First-principles data

When HfSiC₂ (space group No. 156) is calculated with PBEsol, the bulk modulus is 172 GPa.
When InP is calculated with HSE06@PBE, the computed smallest direct gap is 1.332 eV. Measurements on InP (F-43m) find a band gap of 1.35 eV (300 K).
When zinc-blende CdSe is calculated with PBEsol, the transverse speed of sound in a polycrystal is 1.651 km/s and the elastic Debye temperature is 181.9 K. Experiment gives CdSe (P63mc) a transverse speed of sound of 1.59 km/s and a Debye temperature of 180 K.
When PbS (space group P63/mmc) is calculated with PET-OMAD-S (machine-learned potential), the volume is 26.1 Å³/atom. Measurements on PbS (Fm-3m) find a volume of 26.06 Å³/atom (250 K, diffraction).